compound & symmetry & functional & result & expt. \\
\hline
NbS₂Cl₂ & #12 & BEEF-vdW & lattice parameter along the a axis 6.413 Å; b lattice parameter 11.219 Å; lattice constant c 7.144 Å; interaxial angle β 111.76 ° & a = 6.278, b = 11.091, c = 6.693 Å (crystal structure determination, on the paper's own axes) \\
indium(III) chloride & #12 & HSE & lattice parameter along the a axis 6.519 Å; b lattice parameter 11.286 Å; lattice constant c 7.255 Å; interaxial angle β 107.26 ° & a = 6.415, b = 11.09, c = 6.292 Å (229.99 K, X-ray diffraction, on the paper's own axes) \\
scheelite-type barium molybdate & - & PBE0 & lattice parameter along the a axis 5.620 Å; lattice constant c 12.788 Å & a = 5.56, c = 12.76 Å (scheelite) \\
CsTa₃O₁₂Se₂ & #164 & r2SCANh & lattice parameter along the a axis 5.537 Å; lattice constant c 10.648 Å & a = 5.515, c = 10.571 Å (293 K, diffraction) \\
magnesium indium sulfide & #74 & PBE0 & lattice parameter along the a axis 7.648 Å; b lattice parameter 7.560 Å; lattice constant c 10.703 Å & - \\
alpha-BiBO & - & HSE06+D3 & lattice parameter along the a axis 7.121 Å; b lattice parameter 4.936 Å; lattice constant c 6.489 Å; interaxial angle β 105.00 ° & a = 7.12, b = 4.995, c = 6.508 Å (four-circle X-ray diffraction, on the paper's own axes) \\
BaZnF4 & Cmc21 & RPBE & lattice parameter along the a axis 4.282 Å; b lattice parameter 15.352 Å; lattice constant c 6.070 Å & a = 4.191, b = 14.528, c = 5.837 Å (100 K, diffraction, on the paper's own axes) \\
Sn₂Ir & #225 & rev-vdW-DF2 & lattice parameter along the a axis 6.402 Å & a = 6.338 Å (fluorite type) \\